Band gap: theory against experiment

A15 Nb3Si (Pm-3n)
- calculated, r2SCAN: 0.00 eV
- calculated, PBEsol+DMFT: 0.00 eV
- calculated, PBE: 0.00 eV
- calculated, HSE06: 0.00 eV
- calculated, LDA: 0.00 eV
- experiment: 0 eV (a metal, no gap)

paraelectric Sn2P2Se6 (P21/c)
- calculated, HSE06+D3: 1.51 eV
- experiment: 1.73 eV (single crystal)

LiLuF4 (I41/a)
- calculated, optB86b-vdW: 7.39 eV
- calculated, PBE: 7.37 eV
- calculated, r2SCAN: 8.04 eV
- calculated, LDA: 7.03 eV
- calculated, PBEsol: 7.29 eV
- experiment: 10.4 eV (scheelite, single crystal)
- experiment: 11.0 eV (scheelite)

KSr4(BO3)3 (Ama2)
- calculated, HSE06: 6.00 eV
- calculated, r2SCAN: 4.97 eV
- experiment: 3.91 eV (optical gap, powder, 298 K, diffuse reflectance)

Rb2PtI6 (Fm-3m)
- calculated, GW (G₀W₀@r2SCAN): 1.72 eV
- calculated, PBEsol: 0.23 eV
- calculated, PBE: 0.50 eV
- calculated, LDA: 0.00 eV
- calculated, r2SCAN: 0.61 eV
- experiment: 1.33 eV (powder)

Bi2HBO5 (Cm)
- calculated, r2SCAN: 2.73 eV
- experiment: 2.85 eV

NiAs-type CrSb
- calculated, r2SCAN: 0.00 eV
- calculated, PBE: 0.00 eV
- calculated, LDA: 0.00 eV
- calculated, PBEsol: 0.00 eV
- calculated, r2SCANh: 0.00 eV
- experiment: 0 eV (a metal, no gap)

NiMoO4 (C2/m)
- calculated, r2SCAN+U: 3.35 eV
- experiment: 2.2 eV
- experiment: 2.81 eV (optical gap, powder, UV-Vis diffuse reflectance)
- experiment: 2.35 eV (monoclinic alpha-NiMoO4, powder, UV-Vis absorption)
- experiment: 2.0 eV

BeTe (F-43m)
- calculated, PBEsol: 1.83 eV
- calculated, r2SCAN: 2.38 eV
- calculated, LDA: 1.86 eV
- calculated, GW (G₀W₀@PBE): 2.76 eV
- calculated, PBE: 2.02 eV
- experiment: 2.8 eV (zinc blende, 300 K, indirect, optical reflection)

SmNbO4 (C2/c)
- calculated, HSE06: 4.30 eV
- calculated, PBEsol: 0.00 eV
- calculated, r2SCAN: 0.95 eV
- calculated, PBEsol+SOC: 0.00 eV
- calculated, MVS: 1.04 eV
- experiment: 4.95 eV (monoclinic fergusonite, powder, UV-vis diffuse reflectance)

A15 Cr3Rh (Pm-3n)
- calculated, HSE06: 0.00 eV
- calculated, r2SCAN: 0.00 eV
- calculated, HISS: 0.00 eV
- calculated, LDA: 0.00 eV
- calculated, PBEsol: 0.00 eV
- experiment: 0 eV (A15, a metal, no gap)

Be (P63/mmc)
- calculated, PBEsol: 0.00 eV
- calculated, r2SCAN: 0.00 eV
- calculated, PBE: 0.00 eV
- calculated, PBE+D3: 0.00 eV
- calculated, r2SCAN+D4: 0.00 eV
- experiment: 0 eV (a metal, no gap)

rock-salt UAs
- calculated, PBEsol: 0.00 eV
- calculated, MS-PBEl: 0.00 eV
- calculated, HSE06: 0.00 eV
- calculated, r2SCAN-L: 0.00 eV
- calculated, r2SCAN: 0.00 eV
- experiment: 0 eV (a metal, no gap)

CdAl2S4 (I-4)
- calculated, LDA: 2.89 eV
- calculated, PBE: 3.11 eV
- calculated, HSE06@PBE: 4.15 eV
- experiment: 3.94 eV (single crystal, 85 K, transmittance and reflectance)
- experiment: 3.82 eV (single crystal, 295 K, transmittance and reflectance)

melilite-type Sr2CdGe2OS6
- calculated, HSE06: 3.59 eV
- calculated, r2SCAN: 2.88 eV
- calculated, PBE0: 4.31 eV
- calculated, PBEsol: 2.30 eV
- calculated, LDA: 2.24 eV
- experiment: 2.95 eV (tetragonal)
- experiment: 3.13 eV (tetragonal)

Rb2C3O3N3H (Cmcm)
- calculated, r2SCAN: 5.07 eV
- calculated, HSE06: 6.02 eV
- experiment: 4.96 eV (optical gap, UV absorption cut-off edge)